Computed values

Within PBEsol, the Cu-Zn compound Cu$_{3}$Zn in #194 is found to have a volume per atom of 11.8 Å³/atom.
Within vdW-DF3-opt1, hexagonal graphite (C) (+2% uniaxial strain along [1-100], other dimensions held) (remark: doubtful; without LO-TO splitting) is found to have a highest-frequency Γ mode without LO–TO splitting of 1544 1/cm. When unstrained C (hexagonal graphite, P63/mmc) is measured, the highest zone-centre phonon is 1588 cm⁻¹ (298 K, E1u mode, infrared-active, infrared reflectance).
Within PBEsol, Rb$_{2}$PdF$_{3}$Cl in #38 (+6.75% shear strain between [001] and [010]) is found to have an elastic strain energy of 4.085 meV atom⁻¹ and a τ of 0.875 GPa.
Within rVV10, ZrIBr$_{2}$ in #40 is found to have a formation energy per atom of -1.55 eV per atom.
Within r²SCAN+D3(BJ), 2H-WSe2 in P63/mmc (-2% uniaxial strain along [0001]) is found to have a lattice parameter a of 3.303 Å, a unit-cell parameter c of 12.81 Å, a mass density of 9.377 g/cm^3, a mean NN distance of 2.529 Å, a shortest bond length from W to its first coordination sphere of 2.529 Å and a d$_{max}$ from W to its first coordination shell of 2.529 Å. When unstrained WSe2 (2H, P63/mmc) is measured, a = 3.286 Å. When unstrained WSe2 (hexagonal, P63/mmc) is measured, the density is 9 g/cm³.
Within HSE06, Cu2Sb-type MnAlGe in #129 (at 20 GPa) is found to have a calculated band gap E$_{g}$ of 0.00 eV. Experiment gives MnAlGe (P4/nmm) at ambient pressure a band gap of 0 eV (metallic, no gap).
the strontium ruthenium nitride Sr$_{2}$RuN$_{2}$ in #139 was studied in PBEsol, where its formation energy per atom equals -0.53 eV per atom.
Al6P2As3Sb in P-4m2 was studied in r2SCAN, where its volume per atom equals 23.1 Å³/atom.
Within PBEsol, the Ta-Au-Al compound TaAuAl in #189 is found to have a volume per atom of 16.6 Å³/atom.
Sc2Rh4CuPtB2 in I4/mmm was studied in r2SCAN, where its mass density equals 9.455 g/cm^3, its mean NN distance equals 2.198 Å, its lattice parameter a equals 5.818 Å, its unit-cell parameter c equals 8.113 Å, its average distance between Pt and its 2 nearest neighbours equals 2.099 Å and its average distance between Cu and its 2 nearest neighbours equals 1.958 Å.
the nickel boride Ni$_{2}$B in #140 (at 4.5 GPa) was studied in r2SCAN (remark: without LO-TO splitting), where its highest-frequency Γ mode without LO–TO splitting equals 512 1/cm.
Within PBEsol+SOC, the Fe-Co-Zn compound Fe$_{2}$CoZn in #99 is found to have a DOS within ~0.2 eV of E$_{F}$ of 0.837 states/eV per atom, a largest local spin magnetic moment μ$_{spin}$ of 2.556 Bohr magnetons and a maximum absolute local orbital moment of 0.075 Bohr magnetons.
Ge6STe5 in C2/m was studied in MACE-MPA-0 (machine-learned potential), where its volume per atom equals 25.9 Å³/atom.
Within HSE06+D3(BJ), GaBr2I in P-1 (at 2 GPa) (remark: without LO-TO splitting) is found to have a highest-frequency Γ mode without LO–TO splitting of 326 1/cm.
Within PET-MAD-S 1.6 (machine-learned potential), Ag$_{2}$H$_{6}$N$_{2}$IBr in #6 is found to have a Voigt–Reuss–Hill shear modulus of 4.72 GPa, a VRH Young's modulus of 12.27 GPa, a Γ-point frequency of the computational cell's topmost phonon branch of 3411 1/cm, an alloy formation enthalpy from the P21/m parent compounds AgH$_{3}$NBr and AgH$_{3}$NI of 3.239 meV atom⁻¹, a VRH Poisson's ratio of 0.298 and a polycrystalline longitudinal sound velocity of 2.005 km/s.
Within PBEsol, Si3GeC6 in Cm (+1.5% biaxial strain in the (100) plane) is found to have a frequency of the lowest Γ-point optical mode (negative values denote imaginary frequencies) of 141.0 1/cm.
Within HSE06, the Hf-Ru-Fe-Al compound HfRuFeAl in #216 (remark: without LO-TO splitting) is found to have a highest-frequency Γ mode without LO–TO splitting of 240 1/cm.
the lutetium silicide LuSi$_{2}$ in #141 was studied in PBEsol, where its volume per atom equals 17.9 Å³/atom. As measured, LuSi2 (P6/mmm) has a volume of 16.31 Å³/atom (diffraction).
BaCaAg4S4 in C2/m was studied in LDA, where its volume per atom equals 20.8 Å³/atom.
the platinum boride Pt$_{2}$B in #194 was studied in LDA, where its DOS within ~0.2 eV of E$_{F}$ equals 0.577 states/eV per atom.
Within PBEsol, Pt2AgZn in Pmmm is found to have a bulk modulus of 194 GPa.
BaLa2Ag3 in P4/mmm was studied in mBEEF, where its calculated band gap E$_{g}$ equals 0.00 eV.
Within PBEsol, the potassium sodium silver selenide KNaAg$_{2}$Se$_{2}$ in #164 is found to have a formation energy per atom of -0.62 eV per atom.
HgZnSe2 in Pmc21 was studied in PBEsol, where its bulk modulus equals 57 GPa.
the nickel nitride Ni$_{4}$N in #221 (+2.4% biaxial strain in the (001) plane) was studied in CHGNet 0.3.0 (machine-learned potential), where its frequency of the lowest Γ-point optical mode (negative values denote imaginary frequencies) equals -110.4 1/cm.
the barium magnesium tin telluride BaMgSn$_{2}$Te$_{4}$ in #10 was studied in r²SCAN+SOC, where its formation energy per atom equals -0.79 eV per atom.
Within MACE-MPA-0+D3(BJ) (machine-learned potential), As$_{4}$Se$_{4}$IBr$_{3}$ in #8 is found to have a volume per atom of 28.0 Å³/atom.
tetragonal BeAg2SiS4 in I-42m was studied in r2SCAN, where its volume per atom equals 19.1 Å³/atom.
LiSrAs in P-6m2 was studied in PBEsol (remark: doubtful), where its static dielectric constant equals 21.4.
Within HSEsol, the Ag-Zr-Zn compound AgZrZn$_{2}$ in #38 (on the lattice of MgZrZn2) is found to have a DOS within ~0.2 eV of E$_{F}$ of 0.477 states/eV per atom and a mean magnitude of the group velocity on the Fermi surface of 4.683 10⁵ m/s.
IrCuAl4 in C2/m was studied in PBEsol, where its DOS within ~0.2 eV of E$_{F}$ equals 0.292 states/eV per atom, its Voigt–Reuss–Hill shear modulus equals 57.28 GPa, its VRH Young's modulus equals 151.6 GPa, its Drude plasma energy ħω_p averaged over directions equals 4.986 eV, its product of resistivity and electron mean free path, averaged over directions equals 14.62 10⁻¹⁶ Ω m² and its VRH Poisson's ratio equals 0.323.
MgZn$_{3}$Hg$_{2}$S$_{5}$Se in #8 was studied in B1WC, where its calculated band gap E$_{g}$ equals 1.57 eV.